Simulation summary

Within LDA, AlBNP (#156) (uniaxially strained by +1% along [11-20]) is found to have a cell volume per atom of 11.3 Å^3/atom.
Within PBEsol, cadmium telluride is found to have a Poisson's ratio (Voigt–Reuss–Hill average) of 0.349, a longitudinal sound speed in the polycrystalline material of 3.209 km s⁻¹, a polycrystalline transverse sound velocity of 1.544 km s⁻¹ and a Θ_D (elastic) of 159.2 K. Experiment gives it a Poisson's ratio of 0.41 (zincblende), a longitudinal speed of sound of 3.35 km/s (zincblende), a transverse speed of sound of 1.7 km/s (zincblende, 300 K) and a Debye temperature of 163 K (zinc blende, from elastic constants).
Within PBEsol, zinc blende aluminum nitride is found to have a bulk modulus K of 202 GPa. Experimentally, AlN (wurtzite, P63mc) has a bulk modulus of 210 GPa (300 K).
NaZnAs (P4/nmm) was studied in LDA, where its computed VBM–CBM gap equals 0.47 eV.
TiSiC2 (#115) (-0.8% biaxial strain parallel to (110)) was studied in PBEsol on HSE06 bands + spin-orbit coupling (remark: doubtful), where its directionally averaged hole mobility at room temperature equals 163.3 cm² V⁻¹ s⁻¹ and its hole drift mobility perpendicular to the plane of strain (T = 300 K) equals 119.9 cm² V⁻¹ s⁻¹.
Within r2SCAN, bromellite (beryllium oxide) (-1% biaxial strain parallel to (0001)) is found to have an energy relative to the unstrained structure of 2.682 meV atom⁻¹ and a ⟨σ_∥⟩ (tension positive) of -5.744 GPa.
Within PBEsol+D3(BJ), half-Heusler LiAlSi (+2% (110) biaxial strain, out-of-plane dimension fixed) is found to have an energy relative to the unstrained structure of 7.049 meV atom⁻¹ and a ⟨σ_∥⟩ (tension positive) of 3.288 GPa.
Within PBE, TiTaCu2 (#225) is found to have an electronic DOS in a window of about ±0.2 eV centered on the Fermi energy of 1.149 states/eV per atom and a Fermi velocity averaged over the Fermi surface of 2.069 10⁵ m/s.
Within PET-OMAD-S+D3(BJ) (machine-learned potential), moissanite-6H (silicon carbide) (+1.6% biaxial strain parallel to (11-20)) is found to have an average lattice thermal conductivity at room temperature of 358.0 W/m·K, a lattice thermal conductivity perpendicular to the c axis at room temperature of 405.5 W/m·K, a c-axis phonon thermal conductivity κ_ph at room temperature of 263.0 W/m·K and a Tr(κ_L)/3 at room temperature with zero isotopic mass variance of 401.3 W/m·K. As measured, unstrained SiC (6H, P63mc) has a thermal conductivity of 5 W/(cm K), a thermal conductivity of 4.9 W/(cm K), or 490 W/(m K) (in the basal plane, 298 K) and a thermal conductivity of 273 W/(m K) (single crystal, along c, 300 K, semi-insulating).
Within PBEsol, zinc-blende CuCl (F-43m) is found to have a directionally averaged hole effective mass (harmonic mean) of 0.684 m_0, a G_H of 10.42 GPa, an E_Hill of 29.65 GPa, a single-crystal elastic constant C11 of 71.79 GPa and a single-crystal elastic constant C12 of 59.79 GPa. When CuCl (F-43m) is measured, the hole mass is 1.8 m_e (from exciton reduced and total masses, exciton spectroscopy), the shear modulus is 8.9 GPa, the Young's modulus is 24.8 GPa, the C11 is 45.4 GPa (single crystal, 300 K) and the C12 is 36.3 GPa (sphalerite).
fluorite-type SiO2 (Fm-3m) was studied in GW (G0W0 from PBE), where its computed VBM–CBM gap equals 3.50 eV. Measurements on SiO2 (quartz, P3121) find a band gap of 9.0 eV (approximate).
Al3P2Sb (#119) (+1.6% (001) biaxial strain, out-of-plane dimension fixed) was studied in GLLB-SC (remark: doubtful), where its directionally averaged hole effective mass (harmonic mean) equals 0.314 m_0.